DFT results

rhombohedral In3Al4Sb7 [R3m, no. 160] was studied in HISS+SOC, where its calculated smallest direct gap equals 1.380 eV and its hole mass (harmonic mean over directions) equals 0.148 m_e.

Within SCAN0, monoclinic Li2MgSnSe4 [P2/m, no. 10] is found to have a calculated smallest direct gap of 1.778 eV. When Li2MgSnSe4 (orthorhombic diamond-like, Pmn21) is measured, the band gap is 2.62 eV (powder, 300 K, UV-vis-NIR diffuse reflectance).

Within TASK, orthorhombic Ga2In2BN5 [Imm2, no. 44] is found to have a calculated smallest direct gap of 1.544 eV.

orthorhombic BaPbTi2O6 [Pmm2, no. 25] was studied in DD-RSH-CAM, where its calculated smallest direct gap equals 4.427 eV.

monoclinic AsS2 [C2/m, no. 12] was studied in HSE06+D3(BJ), where its calculated smallest direct gap equals 1.931 eV.

tetragonal Ag2WTe4 [I-42m, no. 121] was studied in HSE06, where its calculated smallest direct gap equals 1.222 eV and its hole mass (harmonic mean over directions) equals 0.472 m_e.

Li2Bi2O2SSe [P4mm] was studied in HISS, where its calculated smallest direct gap equals 2.685 eV.

hexagonal AgCN [P6mm, no. 183] was studied in HSE06+D3, where its calculated smallest direct gap equals 4.227 eV.

orthorhombic Sc5GaN6 [Pmmm, no. 47] was studied in HSE06, where its calculated smallest direct gap equals 1.347 eV.

In2Al4P3As3 [P3m1] was studied in HSE06, where its calculated smallest direct gap equals 2.313 eV.

antiperovskite Ca3SnO [Pm-3m] was studied in HSE06, where its calculated smallest direct gap equals 0.392 eV.

Within B3PW91, tetragonal ordered Hg0.6Zn0.4Te [I-4m2, no. 119] (-1.2% [001] uniaxial strain) (remark: doubtful: the k-mesh, or the interpolation on it, may be too coarse) is found to have a calculated smallest direct gap of 0.881 eV.

monoclinic In3AlN3P [Cm, no. 8] was studied in HSE06, where its calculated smallest direct gap equals 1.064 eV.

Within HISS, Zr3Pt4Sb4 [I-42m] is found to have a calculated smallest direct gap of 1.990 eV.

Within HISS, In2Al2As3Sb [R3m] (+3% uniaxial strain along [1-100]) is found to have a calculated smallest direct gap of 0.507 eV, an energy relative to the unstrained cell of 7.162 meV/atom and a uniaxial stress, positive in tension of 2.922 GPa.

tetragonal CsKRb2Mg4P4 [I4mm, no. 107] (-1% (100) biaxial strain) was studied in evGW@r2SCAN, where its calculated smallest direct gap equals 3.077 eV.

Within HSE06, cubic ordered MgS0.25Se0.75 [Pm-3m, no. 221] (-0.5% [001] uniaxial strain) is found to have a calculated smallest direct gap of 2.794 eV.

Within LDA, cubic Cs2SrMgBr6 [Fm-3m, no. 225] is found to have a calculated smallest direct gap of 3.658 eV.

GeSe2 [I-42d] (-1.5% biaxial strain in the (110) plane) was studied in HSE06, where its calculated smallest direct gap equals 2.806 eV. When unstrained GeSe2 (P21/c) is measured, the band gap is 2.74 eV (at an unstated temperature).

rhombohedral InAl3As2Sb2 [R3m, no. 160] (at 6 gigapascals) was studied in TASK, where its calculated smallest direct gap equals 1.899 eV.

rhombohedral MgZn4SSe4 [R3m, no. 160] (at 4.5 gigapascals) was studied in PBEsol, where its calculated smallest direct gap equals 1.590 eV.

Within HSE06, orthorhombic CsKPdCl4 [Pmmm, no. 47] ((001)-plane biaxial strain: +3%, cell clamped out of plane) is found to have a calculated smallest direct gap of 3.291 eV.

Within AK13, rhombohedral BaB2HfO6 [R-3, no. 148] (+2% uniaxial deformation along [11-20], cell otherwise fixed) is found to have a calculated smallest direct gap of 5.603 eV.

trigonal InGa2TeSe2 [P3m1, no. 156] was studied in LDA (remark: doubtful: the gap is so narrow that the bands may be crossed or inverted), where its calculated smallest direct gap equals 0.078 eV.